Simulation summary

Q: What does PBEsol give for bixbyite indium(III) oxide (Ia-3) (+3% biaxial strain in the (111) plane, other dimensions held)?
A: The lowest optical phonon at the zone centre (negative if imaginary) is 95.51 cm⁻¹.

In the lab, unstrained BaNi2P2 (I4/mmm) shows a band gap of 0 eV (a metal, no gap).
Task: estimate the PBEsol+DMFT result for tetragonal BaNi2P2 (I4/mmm) (+2.4% biaxial strain in the (001) plane).
Answer: theoretical band gap 0.00 eV

Experimentally, Al0.5In0.5N (alloy, wurtzite, P63mc) has an optical gap of 2.56 eV (film, sputtered on sapphire, degenerate n-type 10^20-10^21 cm-3, Burstein-Moss shifted).
Q: What does HSE06 give for rhombohedral AlInN2 (R3m) (+1.5% biaxial strain in the (10-10) plane)?
A: The theoretical band gap is 1.74 eV.

Task: estimate the HSE06 result for orthorhombic Ca2GaSi3 (Pmm2).
Answer: theoretical band gap 0.00 eV

Q: What does r²SCAN give for monoclinic AlInN4Sc2 (C2/m) (-1.6% uniaxial strain along [100])?
A: The theoretical band gap is 1.95 eV.

Task: estimate the revTPSS result for trigonal GeSn (P3m1) (-0.75% biaxial strain in the (11-20) plane).
Answer: theoretical band gap 0.00 eV

Q: What does B1WC give for tetragonal TaP (tantalum phosphide) (I4_1md) (-2.4% uniaxial strain along [110])?
A: The volume is 15.1 Å³/atom.

Q: What does HSE06 give for C49 titanium disilicide?
A: The density of states within about 0.2 eV of the Fermi level is 0.193 states/eV per atom.

Task: estimate the LDA result for orthorhombic Ba2O3Sr (Immm) (+1.5% uniaxial strain along [010]).
Answer: theoretical band gap 2.19 eV

Q: What does SevenNet-0+D3(BJ) (machine-learned potential) give for monoclinic Ga3InSSe2Te (Cm)?
A: The formation energy is -0.51 eV/atom.

Q: What does PET-OMat-S (machine-learned potential) give for trigonal C2Ga2V3W (P3m1)?
A: The formation energy is -0.42 eV/atom.

Task: estimate the r2SCAN+rVV10 result for Hf2TiS3Se3 (R3).
Answer: theoretical smallest direct gap 0.965 eV